Simulation summary

Calculations on Rb2Sb2SSe3 (P1) with mTASK yield a theoretical min. direct gap of 2.837 eV. With r2SCAN meta-GGA, we obtain for YSc2Ga2N5 (R3m) a theoretical min. direct gap of 1.836 eV. With DFT-LDA, we obtain for C6Cl2N2S4 (P21/c) (at 4 GPa) a theoretical min. direct gap of 0.645 eV. With HSE06+D3, we obtain for SnIBr2 (C2/m) (-3% biaxial strain in the (001) plane) a theoretical min. direct gap of 3.120 eV. With HSE06+D3, we obtain for beta-gallium(II) selenide (P63/mmc) (-1% uniaxial strain along [0001]) a theoretical min. direct gap of 1.868 eV, a median optical transition energy of 5.847 eV, an E_strain of 0.264 meV atom⁻¹ and a uniaxial stress (tension positive) of -0.310 GPa. Experiment gives unstrained GaSe (P63/mmc) a smallest direct gap of 1.97 eV (powder, diffuse reflectance). With HSE06+D3, we obtain for C14H24Si2 (C2/m) a theoretical min. direct gap of 5.783 eV and a direction-averaged hole mass m_h (harmonic mean) of 2.968 m_e. Calculations on LaAlP2O6 (R-3m) (at 10 GPa) with GW (G₀W₀@HSE06) yield a theoretical min. direct gap of 5.271 eV. Calculations on Cs2AuRhCl6 (Fm-3m) with EV93 yield a theoretical min. direct gap of 0.278 eV. Calculations on Na5Co2S4Br (I4mm) with DFT (PBEsol) yield a theoretical min. direct gap of 0.457 eV. Calculations on SrTiO3 (strontium titanium oxide) (R-3c) with AM05 yield a theoretical min. direct gap of 1.982 eV. Experimentally, SrTiO3 (Pm-3m) has a smallest direct gap of 3.85 eV (spectroscopic ellipsometry at room temperature). Calculations on Cs3H2F (I4/mmm) with PBE0 yield a theoretical min. direct gap of 4.379 eV and a median optical transition energy of 12.63 eV. Calculations on GeSi7 (Cm) with HSE06@PBE yield a theoretical min. direct gap of 1.470 eV. With HSE06@PBE, we obtain for cubic double perovskite barium yttrium niobate (+2.4% biaxial strain in the (001) plane) a theoretical min. direct gap of 4.714 eV. When unstrained Ba2YNbO6 (Fm-3m) is measured, the band gap is 3.8 eV (powder, diffuse reflectance). With HSE06+D3, we obtain for H2InCl5 (P1) (on the lattice of H2GaCl5) a theoretical min. direct gap of 5.113 eV and a direction-averaged hole mass m_h (harmonic mean) of 2.095 m_e. Calculations on Cd2Zn2S3Se (R3m) with HSE06 hybrid DFT yield a theoretical min. direct gap of 2.204 eV. Calculations on C6F4I2 (P21/c) with HSE06+D3 yield a theoretical min. direct gap of 4.028 eV. With DD-r2SCANH, we obtain for Ga2TaPO8 (Cmmm) (at 6 GPa) a theoretical min. direct gap of 3.996 eV. Calculations on PF3 (trifluorophosphine) (Ama2) with HSE06+D3 yield a theoretical min. direct gap of 7.513 eV. With r2SCAN0, we obtain for Mg2P2O7 (P21/c) (on the lattice of Fe2P2O7) a theoretical min. direct gap of 8.709 eV. Calculations on CBrN (P4/nmm) with DD-PBE0 yield a theoretical min. direct gap of 8.953 eV. Calculations on BiTeF (P3m1) with HSE06+D3 yield a theoretical min. direct gap of 1.833 eV and a median optical transition energy of 4.551 eV. With MN15-L, we obtain for FrNa2LiCu2P2 (C2/m) (at 1 GPa) a theoretical min. direct gap of 0.620 eV. Calculations on C20H14N4 (P-1) (at 1.5 GPa) with CAM-B3LYP yield a theoretical min. direct gap of 5.395 eV. With DD-r2SCANH, we obtain for Be3HgS4 (P-43m) a theoretical min. direct gap of 3.699 eV.